Relaxed structures from a DFT study of K on Zn's site in ZnTe (F-43m)

They can include metastable forms and reference structures, such as a clean host or a free molecule. Learned potentials proposed many of the starting structures, and made any amorphous part.

A periodic cell (KTe27Zn26, charge +1), relaxed in r2SCAN+rVV10:
54
Lattice="9.1221 0 -9.1221 0 9.1221 -9.1221 9.1221 9.1221 0" pbc="T T T"
Te 10.492 10.426 -16.872
Te 13.575 13.502 -16.741
Te 15.972 16.512 -15.977
Zn 12.109 9.22 -15.259
Zn 9.011 6.104 -14.963
Te 10.623 13.503 -13.791
Te 10.619 7.673 -13.657
Te 13.683 10.587 -13.682
Te 13.683 16.529 -13.686
Te 16.742 13.51 -13.58
Te 7.624 10.807 -13.545
Zn 12.18 12.124 -12.18
Zn 6.155 5.948 -12.088
Zn 12.126 6.156 -12.123
Zn 9.103 9.152 -12.114
Zn 15.259 9.219 -12.104
Zn 9.105 2.928 -12.009
Te 11.388 16.511 -11.395
Te 10.643 4.555 -10.643
Te 7.6 7.583 -10.643
Te 13.659 7.67 -10.616
Te 10.608 10.699 -10.609
Te 4.703 10.812 -10.612
Te 13.785 13.507 -10.625
Te 7.678 13.965 -10.565
Te 16.869 10.44 -10.499
Zn 3.283 6.105 -9.232
Zn 6.237 2.928 -9.142
Zn 12.001 2.92 -9.1
Zn 9.127 6.067 -9.118
Zn 6.135 9.153 -9.134
Zn 12.12 9.155 -9.102
Zn 9.126 12.279 -9.116
K 9.112 16.859 -9.133
Zn 14.964 6.093 -9.011
Te 10.566 13.977 -7.68
Te 7.601 4.555 -7.602
Te 10.647 7.588 -7.598
Te 4.59 7.672 -7.622
Te 7.64 10.698 -7.628
Te 13.544 10.815 -7.629
Zn 9.14 2.918 -6.239
Zn 12.09 5.946 -6.155
Zn 2.983 3.337 -6.139
Zn 6.125 6.154 -6.113
Zn 9.147 9.151 -6.118
Zn 6.065 12.124 -6.061
Zn 5.988 0.542 -5.993
Te 10.622 10.812 -4.696
Te 4.56 4.707 -4.56
Te 7.629 7.671 -4.58
Zn 9.232 6.092 -3.278
Zn 3.129 0.545 -3.118
Zn 6.138 3.331 -2.984

A periodic cell (KTe27Zn26, net moment 1 μB), relaxed in r2SCAN+rVV10:
54
Lattice="9.1221 0 -9.1221 0 9.1221 -9.1221 9.1221 9.1221 0" pbc="T T T"
Te 10.488 10.433 -16.876
Te 13.558 13.546 -16.734
Te 16.148 16.449 -16.172
Zn 12.1 9.209 -15.267
Zn 15.175 12.16 -15.187
Zn 9.052 6.08 -15.05
Te 10.631 13.547 -13.807
Te 10.625 7.639 -13.674
Te 13.668 10.6 -13.696
Te 13.666 16.731 -13.7
Te 7.611 10.744 -13.627
Te 16.713 13.577 -13.6
Zn 12.176 12.16 -12.19
Zn 15.206 15.19 -12.16
Zn 9.073 2.981 -12.054
Zn 12.136 6.127 -12.141
Zn 9.102 9.149 -12.146
Zn 15.243 9.215 -12.123
Te 11.187 16.454 -11.211
Te 13.766 13.578 -10.654
Te 10.639 4.555 -10.645
Te 7.594 7.6 -10.647
Te 13.668 7.639 -10.633
Te 4.616 10.745 -10.631
Te 10.625 10.68 -10.636
Te 7.632 13.84 -10.61
Te 16.818 10.521 -10.545
Zn 6.19 2.984 -9.17
Zn 3.193 6.079 -9.191
K 9.007 17.005 -9.219
Zn 12.008 2.931 -9.083
Zn 15.016 6.042 -9.059
Zn 9.118 6.076 -9.127
Zn 12.139 9.15 -9.11
Zn 6.099 9.151 -9.14
Zn 9.115 12.228 -9.129
Te 10.582 13.861 -7.659
Te 7.6 4.557 -7.605
Te 4.572 7.638 -7.618
Te 10.638 7.602 -7.606
Te 7.609 10.682 -7.616
Te 13.607 10.759 -7.634
Zn 9.16 2.931 -6.234
Zn 2.991 3.214 -6.131
Zn 6.104 6.126 -6.106
Zn 12.138 6.05 -6.105
Zn 9.136 9.151 -6.103
Zn 5.964 0.306 -5.991
Te 4.548 4.644 -4.573
Te 7.614 7.637 -4.574
Te 10.613 10.759 -4.635
Zn 3.134 0.304 -3.157
Zn 9.186 6.042 -3.225
Zn 6.101 3.202 -3.02

A periodic cell (KTe27Zn26, net moment 1 μB), relaxed in r2SCAN+rVV10 with forces of up to 0.11 eV/Å left:
54
Lattice="9.1221 0 -9.1221 0 9.1221 -9.1221 9.1221 9.1221 0" pbc="T T T"
Zn 12.058 12.032 -18.177
Te 10.407 10.52 -16.879
Te 13.564 13.587 -16.715
Te 16.514 16.213 -16.185
Zn 12.005 9.173 -15.355
Zn 9.186 12.12 -15.256
Zn 15.165 12.153 -15.209
Zn 12.148 15.201 -15.176
Zn 6.097 9.074 -15.043
Te 13.519 10.639 -13.816
Te 10.606 13.672 -13.697
Te 16.713 13.662 -13.66
Te 10.734 7.609 -13.599
Te 7.649 10.645 -13.647
Te 13.609 16.721 -13.608
Zn 12.147 12.19 -12.174
Zn 6.049 6.1 -12.13
Zn 3.027 9.088 -12.053
Zn 9.143 9.121 -12.123
Zn 6.136 12.168 -12.109
Zn 9.203 15.243 -12.13
Te 16.347 11.248 -11.256
Te 10.733 4.614 -10.599
Te 7.599 7.6 -10.634
Te 13.813 7.631 -10.578
Te 10.678 10.635 -10.611
Te 4.567 10.653 -10.619
Te 7.65 13.698 -10.601
Te 13.56 13.778 -10.626
Te 10.572 16.797 -10.589
K 17.057 8.987 -9.357
Zn 6.051 3.216 -9.156
Zn 9.135 6.113 -9.117
Zn 2.966 6.194 -9.133
Zn 6.07 9.13 -9.106
Zn 12.215 9.143 -9.091
Zn 9.147 12.16 -9.086
Zn 6.051 15.068 -9.022
Te 7.627 4.584 -7.592
Te 4.543 7.615 -7.588
Te 10.668 7.62 -7.595
Te 7.605 10.64 -7.587
Te 13.857 10.596 -7.623
Te 10.752 13.616 -7.589
Zn 3.197 3.003 -6.085
Zn 6.104 6.127 -6.087
Zn 9.137 9.147 -6.067
Zn 0.284 5.965 -5.945
Te 10.758 10.61 -4.59
Te 4.642 4.559 -4.537
Te 7.621 7.62 -4.54
Zn 5.98 9.18 -3.213
Zn 0.284 3.111 -3.097
Zn 3.174 6.103 -2.99

A periodic cell (KTe27Zn26, net moment 1 μB), relaxed in r2SCAN+rVV10:
54
Lattice="9.1221 0 -9.1221 0 9.1221 -9.1221 9.1221 9.1221 0" pbc="T T T"
Zn 12.086 12.112 -18.173
Zn 15.209 15.248 -18.13
Te 10.45 10.495 -16.99
Te 13.644 13.664 -16.744
Te 16.722 16.766 -16.693
Zn 11.99 9.202 -15.357
Zn 9.171 12.021 -15.33
Zn 9.098 6.178 -15.211
Zn 6.15 9.12 -15.17
Zn 15.183 12.2 -15.201
Zn 12.173 15.207 -15.208
Te 13.546 10.651 -13.829
Te 10.636 13.572 -13.812
Te 16.72 13.762 -13.757
Te 10.654 7.63 -13.682
Te 7.615 10.674 -13.658
Te 13.734 16.725 -13.733
Zn 9.087 3.204 -12.163
Zn 6.095 6.103 -12.172
Zn 9.131 9.143 -12.161
Zn 15.03 9.211 -12.242
Zn 12.147 12.162 -12.189
Zn 9.196 15.065 -12.23
Zn 12.162 6.147 -12.121
Zn 3.175 9.107 -12.143
Zn 6.118 12.197 -12.101
Te 16.163 11.212 -10.953
Te 11.168 16.214 -10.891
Te 10.649 4.6 -10.607
Te 7.604 7.607 -10.642
Te 13.701 7.64 -10.598
Te 4.587 10.66 -10.593
Te 10.645 10.657 -10.622
Te 7.63 13.727 -10.584
Te 13.684 13.671 -10.639
Zn 9.116 6.119 -9.1
Zn 6.112 9.133 -9.103
Zn 12.166 9.165 -9.09
Zn 9.145 12.184 -9.088
Zn 5.984 3.142 -8.843
Zn 3.145 6.001 -8.849
Te 10.638 7.629 -7.569
Te 7.615 10.654 -7.565
Te 7.624 4.622 -7.508
Te 4.619 7.635 -7.517
Te 13.637 10.633 -7.472
Te 10.639 13.648 -7.489
Zn 6.104 6.124 -5.962
Zn 9.139 9.161 -6.033
Zn 3.014 3.029 -5.926
Te 4.567 4.58 -4.482
Te 7.642 7.649 -4.444
Te 10.608 10.612 -4.393
K 8.753 8.792 -1.137

A periodic cell (KTe27Zn26, charge -1), relaxed in r2SCAN+rVV10 with forces of up to 0.16 eV/Å left:
54
Lattice="9.1221 0 -9.1221 0 9.1221 -9.1221 9.1221 9.1221 0" pbc="T T T"
Zn 12.023 12.024 -18.171
Zn 15.14 15.158 -17.964
Te 10.38 10.414 -16.975
Te 13.575 13.566 -16.692
Te 16.664 16.644 -16.434
Zn 11.998 9.201 -15.357
Zn 9.18 12.023 -15.336
Zn 15.201 12.168 -15.173
Zn 12.17 15.201 -15.174
Zn 9.154 6.056 -15.083
Zn 6.086 9.145 -15.086
Te 13.562 10.646 -13.779
Te 10.645 13.573 -13.775
Te 16.729 13.653 -13.654
Te 13.689 16.708 -13.662
Te 10.686 7.618 -13.638
Te 7.631 10.68 -13.626
Zn 3.141 9.148 -12.158
Zn 15.143 9.393 -12.193
Zn 9.351 15.156 -12.22
Zn 9.156 3.114 -12.134
Zn 6.095 6.074 -12.143
Zn 12.224 6.147 -12.093
Zn 9.143 9.133 -12.132
Zn 6.143 12.227 -12.088
Zn 12.162 12.176 -12.148
Te 16.668 10.887 -10.664
Te 10.895 16.659 -10.707
Te 10.691 4.594 -10.605
Te 7.611 7.597 -10.62
Te 13.741 7.645 -10.562
Te 4.602 10.68 -10.605
Te 10.661 10.65 -10.592
Te 7.654 13.737 -10.565
Te 13.681 13.675 -10.635
Zn 6.071 3.136 -9.073
Zn 3.116 6.08 -9.092
Zn 9.136 6.093 -9.087
Zn 6.094 9.134 -9.093
Zn 12.197 9.162 -9.052
Zn 9.16 12.197 -9.058
Te 4.58 7.62 -7.557
Te 10.656 7.617 -7.562
Te 7.624 10.649 -7.566
Te 7.617 4.594 -7.538
Te 13.73 10.666 -7.537
Te 10.684 13.712 -7.545
Zn 3.08 3.069 -6.03
Zn 6.117 6.143 -6.018
Zn 9.161 9.164 -6.022
Te 4.602 4.594 -4.501
Te 7.637 7.647 -4.494
Te 10.687 10.669 -4.505
K 7.953 7.934 -1.169

A periodic cell (KTe27Zn26, charge -1), relaxed in r2SCAN+rVV10 with forces of up to 0.16 eV/Å left:
54
Lattice="9.1221 0 -9.1221 0 9.1221 -9.1221 9.1221 9.1221 0" pbc="T T T"
Zn 12.087 12.083 -18.177
Zn 15.221 15.19 -18.095
Te 10.401 10.528 -16.961
Te 13.636 13.621 -16.723
Te 16.653 16.595 -16.459
Zn 11.987 9.213 -15.388
Zn 9.194 12.093 -15.278
Zn 15.223 12.206 -15.173
Zn 12.184 15.19 -15.18
Zn 6.112 9.096 -15.07
Te 13.518 10.659 -13.854
Te 10.7 7.636 -13.659
Te 10.637 13.637 -13.719
Te 16.821 13.707 -13.721
Te 7.642 10.672 -13.632
Te 13.714 16.668 -13.64
Zn 15.042 9.168 -12.328
Zn 12.199 12.208 -12.152
Zn 6.125 6.016 -12.139
Zn 12.214 6.125 -12.13
Zn 3.16 9.098 -12.13
Zn 9.16 9.135 -12.134
Zn 6.159 12.226 -12.096
Zn 9.269 15.219 -12.139
Te 16.148 11.257 -11.215
Te 10.834 16.676 -10.681
Te 10.688 4.581 -10.628
Te 7.618 7.596 -10.637
Te 13.753 7.617 -10.593
Te 4.615 10.677 -10.614
Te 10.685 10.657 -10.611
Te 13.637 13.735 -10.564
Te 7.671 13.751 -10.58
Zn 3.075 6.125 -9.063
Zn 9.139 6.092 -9.114
Zn 6.119 9.141 -9.101
Zn 12.207 9.15 -9.084
Zn 9.178 12.198 -9.078
Zn 6.045 3.099 -9.024
Te 7.62 4.587 -7.565
Te 4.587 7.646 -7.563
Te 10.67 7.603 -7.582
Te 7.64 10.66 -7.571
Te 10.712 13.689 -7.552
Te 13.743 10.61 -7.522
Zn 3.104 3.048 -6.033
Zn 0.097 6.083 -6.023
Zn 6.118 6.139 -6.046
Zn 9.168 9.155 -6.049
Te 4.616 4.585 -4.521
Te 7.65 7.63 -4.503
Te 10.732 10.614 -4.518
Zn 0.109 3.072 -3.064
K 8.213 8.836 -0.808

A periodic cell (KTe64Zn63, charge +1), relaxed in r2SCAN+rVV10:
128
Lattice="-12.1628 0 12.1628 0 12.1628 12.1628 -12.1628 12.1628 0" pbc="T T T"
Zn -6.002 6.001 0.017
Zn -6.114 3.113 3.044
Zn -9.143 6.189 3.02
Zn -3.204 0.244 3.197
Zn -12.234 9.082 3.2
Te -4.57 4.591 4.57
Te -7.602 7.647 4.56
Te -10.653 10.655 4.568
Te -13.671 13.749 4.616
Zn -9.117 3.111 6.05
Zn -0.018 5.999 6
Zn -6.081 0.107 6.08
Zn -3.047 3.11 6.112
Zn -6.083 6.132 6.081
Zn -15.2 9.091 6.116
Zn -9.14 9.139 6.096
Zn -6.081 12.134 6.082
Zn -12.18 12.159 6.094
Zn -9.124 15.166 6.066
Zn -12.145 6.001 6.16
Te -7.593 4.59 7.594
Te -10.645 7.593 7.611
Te -4.561 7.646 7.602
Te -13.689 10.631 7.611
Te -7.618 10.646 7.618
Te -16.71 13.709 7.616
Te -10.658 13.685 7.612
Te -13.69 16.77 7.641
Zn -8.963 0.246 8.962
Zn -6.049 3.111 9.117
Zn -15.191 6.059 9.134
Zn -9.136 6.077 9.136
Zn -3.021 6.188 9.141
Zn -18.208 9.091 9.126
Zn -12.166 9.111 9.131
Zn -6.096 9.14 9.139
Zn -15.198 12.162 9.128
Zn -9.136 12.179 9.135
Zn -12.169 15.221 9.128
Zn -6.065 15.166 9.124
Te -10.642 4.532 10.642
Te -13.678 7.58 10.647
Te -7.61 7.593 10.645
Te -16.714 10.632 10.637
Te -10.645 10.636 10.645
Te -13.681 13.686 10.644
Te -16.683 16.772 10.637
Te -4.568 10.656 10.653
Te -7.613 13.686 10.657
Te -19.709 13.752 10.656
Te -10.653 16.747 10.652
Te -13.646 19.893 10.68
Zn -6.162 6 12.146
Zn -21.126 9.084 12.091
Zn -18.231 12.16 12.146
Zn -12.164 6.045 12.162
Zn -15.194 9.111 12.159
Zn -9.132 9.11 12.165
Zn -3.202 9.083 12.235
Zn -12.163 12.158 12.162
Zn -6.097 12.16 12.177
Zn -21.37 15.143 12.217
Zn -15.197 15.221 12.157
Zn -9.13 15.221 12.169
Zn -12.165 18.292 12.161
K -12.163 23.109 12.157
Te -22.894 13.558 13.594
Te -10.68 19.891 13.645
Te -13.683 4.532 13.684
Te -16.714 7.593 13.681
Te -10.647 7.58 13.678
Te -13.68 10.636 13.681
Te -7.611 10.631 13.689
Te -19.757 10.655 13.673
Te -16.713 13.686 13.668
Te -10.644 13.685 13.681
Te -4.619 13.752 13.668
Te -19.807 16.655 13.686
Te -13.672 16.746 13.674
Te -7.643 16.772 13.689
Te -16.829 19.641 13.706
Te -14.263 22.505 14.264
Zn -24.271 15.141 15.118
Zn -15.19 6.077 15.19
Zn -9.136 6.058 15.19
Zn -18.23 9.14 15.185
Zn -12.16 9.11 15.194
Zn -6.118 9.091 15.2
Zn -21.329 12.229 15.159
Zn -15.191 12.179 15.19
Zn -9.129 12.162 15.197
Zn -18.26 15.166 15.201
Zn -12.156 15.221 15.196
Zn -15.222 18.211 15.223
Te -13.681 7.593 16.715
Te -16.708 10.646 16.708
Te -10.637 10.631 16.714
Te -19.762 13.64 16.725
Te -13.668 13.686 16.713
Te -7.615 13.71 16.709
Te -22.802 16.655 16.682
Te -16.729 16.665 16.73
Te -10.635 16.771 16.683
Te -19.764 19.711 16.723
Te -13.704 19.642 16.829
Te -16.803 22.759 16.803
Zn -15.186 9.14 18.23
Zn -9.126 9.09 18.207
Zn -12.148 12.159 18.229
Zn -18.245 18.186 18.244
Zn -15.201 15.167 18.261
Te -10.657 13.751 19.708
Te -22.783 19.64 19.658
Te -19.684 22.758 19.684
Te -13.672 10.656 19.758
Te -16.723 13.64 19.765
Te -19.758 16.665 19.76
Te -13.685 16.657 19.806
Te -16.723 19.712 19.764
Zn -12.089 9.082 21.123
Zn -15.157 12.23 21.331
Zn -21.266 18.211 21.266
Zn -12.218 15.143 21.369
Te -22.225 22.507 22.224
Te -16.682 16.657 22.802
Te -19.66 19.642 22.783
Te -13.593 13.561 22.896
Zn -15.119 15.144 24.271

A periodic cell (KTe64Zn63, net moment 1 μB), relaxed in r2SCAN+rVV10:
128
Lattice="-12.1628 0 12.1628 0 12.1628 12.1628 -12.1628 12.1628 0" pbc="T T T"
Zn -6.113 3.11 3.039
Zn -9.142 6.188 3.021
Zn -3.202 0.2 3.194
Zn -12.213 9.089 3.18
Te -4.569 4.596 4.567
Te -7.603 7.656 4.56
Te -10.651 10.673 4.565
Te -13.681 13.75 4.601
Zn -9.123 3.109 6.05
Zn -0.011 6.016 6.005
Zn -6.085 0.095 6.078
Zn -3.043 3.106 6.108
Zn -12.155 6.029 6.146
Zn -6.084 6.131 6.079
Zn -15.21 9.119 6.099
Zn -9.14 9.156 6.091
Zn -12.182 12.179 6.086
Zn -6.086 12.164 6.077
Zn -9.127 15.194 6.066
Te -7.596 4.596 7.594
Te -10.645 7.607 7.606
Te -4.564 7.656 7.599
Te -13.69 10.645 7.604
Te -7.612 10.661 7.614
Te -16.715 13.718 7.611
Te -10.658 13.7 7.608
Te -13.691 16.775 7.633
Zn -8.967 0.199 8.963
Zn -6.054 3.107 9.12
Zn -15.198 6.077 9.127
Zn -9.13 6.093 9.13
Zn -3.028 6.185 9.135
Zn -18.228 9.118 9.117
Zn -12.167 9.127 9.125
Zn -6.088 9.159 9.141
Zn -15.206 12.172 9.121
Zn -9.134 12.189 9.13
Zn -12.172 15.23 9.127
Zn -6.077 15.196 9.117
Te -10.641 4.56 10.64
Te -13.683 7.602 10.643
Te -7.606 7.608 10.644
Te -16.722 10.645 10.636
Te -10.645 10.647 10.645
Te -13.684 13.692 10.642
Te -19.724 13.751 10.645
Te -16.692 16.775 10.636
Te -4.559 10.675 10.654
Te -7.612 13.701 10.654
Te -10.653 16.754 10.651
Te -13.656 19.885 10.671
Zn -21.146 9.091 12.115
Zn -18.24 12.179 12.145
K -12.239 23.255 12.092
Zn -18.18 6.029 12.171
Zn -6.159 6.015 12.152
Zn -12.165 6.068 12.16
Zn -15.201 9.127 12.159
Zn -9.127 9.126 12.166
Zn -3.187 9.082 12.225
Zn -12.164 12.173 12.162
Zn -6.09 12.182 12.176
Zn -21.371 15.151 12.202
Zn -15.198 15.23 12.155
Zn -9.13 15.232 12.17
Zn -12.166 18.299 12.161
Te -22.89 13.588 13.599
Te -13.686 4.56 13.685
Te -16.72 7.608 13.681
Te -10.646 7.6 13.68
Te -13.681 10.648 13.68
Te -7.605 10.646 13.688
Te -19.76 10.674 13.676
Te -16.717 13.7 13.669
Te -10.643 13.693 13.683
Te -4.606 13.755 13.676
Te -19.813 16.669 13.678
Te -13.675 16.754 13.674
Te -7.637 16.779 13.688
Te -16.828 19.662 13.699
Te -10.675 19.885 13.652
Te -14.222 22.499 14.229
Zn -24.287 15.151 15.118
Zn -15.195 6.093 15.196
Zn -9.137 6.063 15.189
Zn -12.16 9.126 15.198
Zn -6.106 9.113 15.206
Zn -18.234 9.156 15.186
Zn -21.329 12.244 15.16
Zn -15.195 12.188 15.193
Zn -9.124 12.172 15.202
Zn -18.26 15.193 15.199
Zn -12.156 15.232 15.197
Zn -15.218 18.232 15.216
Te -13.682 7.608 16.72
Te -10.638 10.646 16.721
Te -16.712 10.661 16.714
Te -19.767 13.669 16.722
Te -13.672 13.701 16.715
Te -7.615 13.721 16.71
Te -22.811 16.67 16.676
Te -16.735 16.7 16.725
Te -10.638 16.779 16.69
Te -19.774 19.736 16.715
Te -13.701 19.673 16.818
Te -16.799 22.802 16.791
Zn -9.12 9.113 18.22
Zn -15.184 9.159 18.238
Zn -12.148 12.181 18.237
Zn -15.209 15.196 18.249
Zn -18.247 18.228 18.242
Te -10.648 13.754 19.721
Te -22.79 19.663 19.661
Te -19.697 22.801 19.69
Te -13.671 10.675 19.767
Te -16.73 13.672 19.758
Te -19.764 16.701 19.754
Te -13.691 16.69 19.792
Te -16.724 19.746 19.765
Zn -12.101 9.083 21.14
Zn -15.168 12.251 21.32
Zn -12.205 15.184 21.339
Zn -21.273 18.232 21.271
Te -22.261 22.501 22.269
Te -16.697 16.69 22.797
Te -19.671 19.674 22.788
Te -13.634 13.653 22.855
Zn -15.149 15.184 24.283

A periodic cell (KTe64Zn63, charge -1), relaxed in r2SCAN+rVV10:
128
Lattice="-12.1628 0 12.1628 0 12.1628 12.1628 -12.1628 12.1628 0" pbc="T T T"
Zn -6.081 6.079 0.01
Zn -6.071 3.044 3.047
Zn -9.12 6.092 3.044
Zn -12.16 9.061 3.137
Zn -15.255 12.166 3.139
Te -4.553 4.57 4.573
Te -7.595 7.607 4.569
Te -10.629 10.646 4.564
Te -13.677 13.7 4.568
Zn -0.013 6.006 6.003
Zn -6.16 12.153 6.005
Zn -6.079 0.008 6.081
Zn -9.117 3.044 6.093
Zn -12.151 6.073 6.089
Zn -6.069 6.098 6.094
Zn -9.123 9.136 6.085
Zn -12.168 12.156 6.065
Zn -15.189 15.208 6.09
Te -7.59 4.57 7.611
Te -10.639 7.601 7.603
Te -4.542 7.62 7.622
Te -13.684 10.637 7.601
Te -7.598 10.641 7.614
Te -16.721 13.685 7.603
Te -10.644 13.679 7.598
Te -13.681 16.73 7.617
Zn -12.153 3.13 9.075
Zn -9.117 6.092 9.134
Zn -12.166 9.12 9.12
Zn -21.185 12.166 9.064
Zn -15.205 12.159 9.119
Zn -9.123 12.172 9.125
Zn -18.235 15.207 9.136
Zn -12.154 15.202 9.124
Zn -6.109 15.218 9.119
Zn -9.107 18.219 9.119
Zn -6.049 9.156 9.153
Zn -15.169 18.284 9.156
Te -10.62 4.567 10.65
Te -13.684 7.599 10.642
Te -7.593 7.614 10.647
Te -16.723 10.638 10.64
Te -10.643 10.642 10.644
Te -19.758 13.699 10.649
Te -13.683 13.68 10.643
Te -16.707 16.729 10.645
Te -10.641 16.723 10.65
Te -4.517 10.667 10.679
Te -7.601 13.682 10.653
Te -13.653 19.815 10.674
K -1.114 11.035 11.05
Zn -15.257 3.137 12.17
Zn -6.157 6.003 12.153
Zn -12.168 6.065 12.157
Zn -21.194 9.068 12.163
Zn -15.206 9.12 12.16
Zn -9.124 9.127 12.172
Zn -18.259 12.158 12.155
Zn -12.161 12.167 12.166
Zn -6.062 12.184 12.186
Zn -21.421 15.067 12.226
Zn -15.2 15.201 12.172
Zn -9.116 15.211 12.171
Zn -12.147 18.265 12.179
Zn -15.289 21.216 12.389
Te -23.033 13.464 13.453
Te -13.677 4.567 13.705
Te -16.723 7.602 13.688
Te -10.645 7.598 13.681
Te -19.762 10.648 13.696
Te -13.683 10.641 13.683
Te -7.602 10.647 13.686
Te -16.727 13.679 13.682
Te -10.64 13.683 13.687
Te -4.542 13.696 13.704
Te -19.838 16.645 13.658
Te -13.675 16.722 13.685
Te -7.598 16.724 13.696
Te -16.832 19.649 13.735
Te -10.627 19.778 13.699
Te -13.804 22.68 13.979
Zn -21.426 12.232 15.063
Zn -24.263 15.068 15.065
Zn -15.192 6.093 15.21
Zn -18.244 9.136 15.202
Zn -12.155 9.127 15.201
Zn -6.109 9.118 15.221
Zn -15.202 12.172 15.202
Zn -9.117 12.17 15.211
Zn -18.282 15.186 15.19
Zn -12.155 15.21 15.211
Zn -21.301 18.206 15.185
Zn -15.204 18.214 15.224
Te -22.833 16.649 16.647
Te -13.682 7.619 16.734
Te -16.716 10.643 16.726
Te -10.641 10.647 16.726
Te -19.841 13.654 16.65
Te -13.675 13.681 16.725
Te -7.599 13.689 16.727
Te -16.753 16.7 16.709
Te -10.63 16.723 16.728
Te -19.781 19.728 16.705
Te -13.698 19.707 16.768
Te -16.77 22.782 16.764
Zn -9.107 9.116 18.215
Zn -21.304 15.19 18.205
Zn -15.205 15.216 18.222
Zn -18.25 18.235 18.24
Zn -15.205 21.277 18.248
Zn -15.177 9.161 18.278
Zn -12.145 12.181 18.264
Te -16.83 13.723 19.662
Te -19.783 16.701 19.735
Te -13.7 16.752 19.726
Te -22.762 19.655 19.657
Te -19.725 22.78 19.714
Te -13.659 10.675 19.812
Te -10.624 13.694 19.781
Te -16.729 19.754 19.759
Zn -15.279 12.392 21.23
Zn -24.11 21.221 21.198
Zn -15.207 18.247 21.282
Zn -18.24 21.278 21.281
Te -13.79 13.968 22.703
Te -22.513 22.685 22.678
Te -16.769 16.757 22.786
Te -19.725 19.713 22.787

A periodic cell (KTe27Zn26, charge -1), relaxed in r2SCAN+rVV10 with forces of up to 0.13 eV/Å left:
54
Lattice="9.1221 0 -9.1221 0 9.1221 -9.1221 9.1221 9.1221 0" pbc="T T T"
Zn 12.118 12.118 -18.176
Zn 15.228 15.202 -18.124
Te 10.481 10.57 -16.902
Te 13.654 13.649 -16.719
Te 16.656 16.628 -16.516
Zn 12.02 9.195 -15.349
Zn 9.191 12.108 -15.268
Zn 15.216 12.205 -15.17
Zn 12.176 15.202 -15.187
Zn 6.107 9.098 -15.095
Te 13.535 10.652 -13.835
Te 10.685 7.636 -13.662
Te 7.63 10.675 -13.651
Te 10.635 13.647 -13.721
Te 16.799 13.745 -13.737
Te 13.7 16.692 -13.654
Zn 15.061 9.15 -12.305
Zn 12.19 12.204 -12.162
Zn 9.229 15.211 -12.155
Zn 12.203 6.129 -12.131
Zn 3.126 9.101 -12.135
Zn 9.143 9.143 -12.143
Zn 6.132 12.211 -12.115
Zn 15.222 15.166 -12.146
Te 16.101 11.299 -11.264
Te 10.805 16.654 -10.706
Te 10.68 4.583 -10.625
Te 7.606 7.601 -10.641
Te 13.741 7.62 -10.597
Te 4.59 10.674 -10.623
Te 10.672 10.66 -10.62
Te 7.646 13.737 -10.602
Te 13.618 13.749 -10.578
K 17.492 9.081 -9.827
Zn 3.049 6.126 -9.069
Zn 9.128 6.096 -9.115
Zn 6.099 9.146 -9.111
Zn 12.195 9.154 -9.091
Zn 9.158 12.201 -9.092
Zn 6.029 3.115 -9.047
Te 7.614 4.581 -7.572
Te 4.575 7.636 -7.576
Te 10.656 7.609 -7.587
Te 7.622 10.664 -7.581
Te 10.691 13.688 -7.561
Te 13.732 10.622 -7.539
Zn 0.076 6.111 -6.055
Zn 6.105 6.131 -6.06
Zn 9.147 9.16 -6.057
Zn 3.083 3.048 -6.043
Te 4.595 4.585 -4.532
Te 7.635 7.623 -4.52
Te 10.7 10.627 -4.519
Zn 0.081 3.111 -3.077

A periodic cell (KTe27Zn26, charge +1), relaxed in HSE06:
54
Lattice="9.1221 0 -9.1221 0 9.1221 -9.1221 9.1221 9.1221 0" pbc="T T T"
Te 10.483 10.427 -16.882
Te 13.584 13.503 -16.739
Te 15.922 16.485 -15.925
Zn 12.102 9.218 -15.265
Zn 9.009 6.106 -14.957
Te 10.625 13.505 -13.782
Te 10.62 7.674 -13.653
Te 13.682 10.58 -13.683
Te 13.684 16.511 -13.686
Te 16.74 13.509 -13.587
Te 7.631 10.82 -13.533
Zn 12.182 12.119 -12.182
Zn 6.163 5.935 -12.081
Zn 12.123 6.148 -12.121
Zn 9.103 9.15 -12.108
Zn 15.264 9.216 -12.1
Zn 9.097 2.925 -12.01
Te 11.441 16.484 -11.446
Te 10.642 4.545 -10.641
Te 7.601 7.578 -10.641
Te 13.655 7.671 -10.618
Te 10.608 10.702 -10.609
Te 4.713 10.823 -10.604
Te 13.778 13.508 -10.627
Te 7.686 13.983 -10.556
Te 16.877 10.436 -10.489
Zn 3.289 6.107 -9.235
Zn 6.237 2.927 -9.148
Zn 12.006 2.92 -9.094
Zn 9.124 6.057 -9.119
Zn 6.139 9.151 -9.135
Zn 12.114 9.152 -9.102
Zn 9.126 12.282 -9.117
K 9.115 16.868 -9.129
Zn 14.959 6.097 -9.009
Te 10.558 13.993 -7.686
Te 7.603 4.545 -7.6
Te 10.644 7.579 -7.6
Te 4.593 7.673 -7.621
Te 7.639 10.702 -7.63
Te 13.535 10.827 -7.637
Zn 9.147 2.917 -6.235
Zn 12.083 5.932 -6.161
Zn 2.976 3.351 -6.147
Zn 6.125 6.148 -6.117
Zn 9.146 9.15 -6.126
Zn 6.063 12.119 -6.059
Zn 5.991 0.565 -5.996
Te 10.613 10.825 -4.706
Te 4.561 4.708 -4.561
Te 7.627 7.671 -4.586
Zn 9.234 6.097 -3.283
Zn 3.126 0.567 -3.117
Zn 6.146 3.347 -2.974
